Computed values

Task: estimate the HSE06 result for yttrium tungsten boride (YWB₄) in Pbam.
Answer: E_form -0.64 eV per atom

Task: estimate the r2SCAN result for zirconium tantalum carbide (ZrTa₂C₃) in Immm.
Answer: ρ(300 K) 19.6 μΩ-cm

Q: What does r2SCAN+rVV10, with independent particles give for bismuth iron oxide (BiFeO) in P2/c?
A: The 365 nm k value of the film is 2.36 and the 365 nm refractive index (RI) of the film is 1.10.

Task: estimate the DD-RSH-CAM with spin-orbit coupling result for magnesium indium sulfide (Mg₂In₂S₅) in P-3m1.
Answer: calculated difference between the lowest direct and fundamental band gaps (E_dir − E_g) in DD-RSH-CAM 0.00 eV

Q: What does r2SCAN give for intermetallic La₃HfPd₁₂ in Im-3m?
A: The bulk modulus B is 131 GPa.

Task: estimate the r2SCAN+rVV10 result for praseodymium samarium sulfide (PrSmS₃) in Pnma (remark: 4f moments left out).
Answer: net spin moment 0.00 μB per atom

Q: What does r2SCAN give for the (130) surface of HgCd4Te5 in I-4?
A: The specific surface energy is 0.32 J/m^2.

Q: What does r2SCAN give for intermetallic CeNiGa in P-62m?
A: The volumetric mass density is 8.29 g cm⁻³, the E_hull (compound itself excluded from the hull) is -47 meV atom⁻¹, the cohesive energy per atom is 4.42 eV per atom and the D(E_F) is 0.64 per eV per atom.

Q: What does r2SCAN give for intermetallic CaIr₂Al₁₀ in Cmcm?
A: The bulk modulus B is 122 GPa.

Q: What does r2SCAN give for intermetallic ZrZn₂ in P6₃/mmc?
A: The maximum on-site magnetic moment is 0.71 μ_B, the net magnetization is 0.26 T and the E(lowest non-FM order) − E(FM) is 46 meV per magnetic atom.
In experiments on ZrZn2 (Fd-3m), the saturation magnetisation is 0.04 T.

Task: estimate the r2SCAN+U result for lithium vanadium oxide (LiV₄O₁₀) in Pm.
Answer: calculated smallest direct gap 0.72 eV

Task: estimate the r2SCAN result for Zr3TlS in Pm-3m.
Answer: cell volume per atom 22.5 Å³/atom

Q: What does r2SCAN+U give for CoNi₂O₈P₂ in P2₁/c (remark: the magnetic order is undecided)?
A: The net spin moment is 0.23 μB per atom.

Q: What does derived from HSE06, and from the Bethe-Salpeter equation (on r2SCAN's bands, from G0W0's gap), with any spin-orbit correction give for magnesium zirconium oxide (MgZrO₃) in R3c?
A: The spin-orbit-corrected transition energy of the lowest dipole-allowed exciton is 6.22 eV.

Q: What does the Bethe-Salpeter equation for an X-ray absorption spectrum (on r2SCAN's bands) give for yttrium indium sulfide (YIn₃S₆) in P2₁/m (element: S, site: S6) (remark: at one of S's 6 sites)?
A: The BSE absorption cross-section at the first S K-edge peak is 0.17 Mb.

Task: estimate the r2SCAN+rVV10 result for copper aluminum telluride (CuAlTe₂) in I-42d.
Answer: max. principal κ_L (300 K, BTE, r2SCAN) 11.06 W/m·K

Q: What does r2SCAN+rVV10 with independent particles and HSE06's gap, at 1550 nm give for AgZn2InSe4 in Pmn21 (gap: HSE06, wavelength: 1550, thickness: 500)?
A: The index of refraction at λ = 1550 nm (if hν is below the direct bandgap) is 2.61 and the Δn at 1550 nm (for hν < direct E_g) is 0.034.

Task: estimate the r2SCAN result for Li₄O₅Te in P-1.
Answer: cell volume per atom 9.1 Å³/atom
When it is measured, the volume is 9.12 Å³/atom (diffraction).

Q: What does Boltzmann equation in the hybrid HSE06, with Sr's mass set to 24.3 give for strontium zinc oxide (SrZn₇O₈) in P3m1 (temperature: 300, mass of: Sr, mass: 24.3)?
A: The average lattice thermal conductivity at room temperature from the Boltzmann transport equation (HSE06, mass of one element changed) is 11.37 W/m·K, the κ_L along the highest-κ_L direction with one element's mass modified (BTE, HSE06, 300 K) is 11.62 W/m·K, the smallest principal value of the HSE06 BTE lattice thermal conductivity tensor at room temperature with the mass of one element artificially altered is 10.86 W/m·K, the lattice thermal conductivity anisotropy ratio κ_max/κ_min at room temperature (BTE, HSE06, one element's mass changed) is 1.07, the average isotopically pure lattice thermal conductivity at room temperature (BTE, HSE06, atomic mass of one element changed) is 11.80 W/m·K and the average phonon linewidth-to-frequency ratio at room temperature from the HSE06 Boltzmann transport equation with the mass of one element altered is 1.70 %.

Q: What does r2SCAN give for lutetium zirconium oxide (Lu₂ZrO₅) in C2/m (remark: with a line 70% as strong at 342 cm⁻¹)?
A: The Raman shift of the strongest line from 120 to 400 cm⁻¹ is 184 cm⁻¹.

Task: estimate the r2SCAN result for scandium nitride (Sc₈N₅) in R-3m.
Answer: volumetric mass density 3.77 g cm⁻³, E_hull (compound itself excluded from the hull) 28 meV atom⁻¹, cohesive energy per atom 5.98 eV per atom and D(E_F) 0.48 per eV per atom

Q: What does r2SCAN+rVV10 give for barium zinc oxide (Ba₃ZnO₄) in R-3c?
A: The aa component of the lattice thermal conductivity tensor at room temperature (BTE with r2SCAN force constants) is 2.25 W/m·K, the component of the lattice thermal conductivity tensor along b at room temperature (DFT-r2SCAN, BTE) is 2.25 W/m·K, the κ_L along c at room temperature (r2SCAN-BTE) is 2.21 W/m·K, the mean free path above which phonons carry half of the heat at room temperature (Boltzmann transport, r²SCAN) is 15.8 nm, the Tr(κ_L)/3 of the isotopically pure material at room temperature (BTE, r2SCAN functional) is 2.24 W/m·K and the 4ph scattering rate Γ_4ph normalised by the total rate for heat-carrying modes at room temperature (BTE with r2SCAN force constants) is 8.0 %.

Q: What does r2SCAN give for a (130)-oriented intermetallic CaPdIn₂ surface in Cmcm?
A: The workfunction is 3.74 eV.

Task: estimate the r2SCAN result for a (103)-oriented tetragonal FLaO surface.
Answer: specific surface energy 0.82 J/m^2